Simulation summary

* trigonal ordered PtSe0.5S1.5 in P-3m1: SCAN+rVV10 atomic volume 19.3 A^3/atom
* monoclinic C4N2H12Cl in P2_1/c: GGA-PBEsol atomic volume 8.5 A^3/atom; vs expt.: volume 8.97 Å³/atom (100 K, diffraction)
* rhombohedral LiTl2TiCl6 in R-3: r²SCAN atomic volume 24.4 A^3/atom
* V6B3C in C2/m: MACE-MPA-0 (machine-learned potential) atomic volume 10.2 A^3/atom
* monoclinic Zr3TiCd2Au2 in P2_1/m: r²SCAN atomic volume 20.2 A^3/atom
* orthorhombic CoPt3Cu2 in Pmm2: r²SCAN atomic volume 13.6 A^3/atom
* rhombohedral MoNi2Si3 in R3m: r²SCAN atomic volume 13.6 A^3/atom
* cubic manganese ditelluride in Pa-3: GGA-PBEsol atomic volume 20.6 A^3/atom
* orthorhombic Nb8Ge in Fmmm: r²SCAN atomic volume 17.7 A^3/atom
* orthorhombic MgZrN2 in Pnma: GGA-PBEsol atomic volume 13.1 A^3/atom
* tetragonal TiTaNb2N4 in P4mm: r²SCAN atomic volume 10.4 A^3/atom
* Mg3ZnO4 in P4/nmm: HSE atomic volume 9.4 A^3/atom
* tetragonal Na2AgCl3 in I4/mmm: AM05 atomic volume 22.2 A^3/atom
* tetragonal V2MoAu in P4/mmm: r²SCAN+D3(BJ)+SOC atomic volume 14.5 A^3/atom
* cubic MnCu3N in Pm-3m: r²SCAN atomic volume 11.9 A^3/atom
* orthorhombic Hf5ZrFeAs2 in Amm2: PET-OMat-S (machine-learned potential) atomic volume 18.9 A^3/atom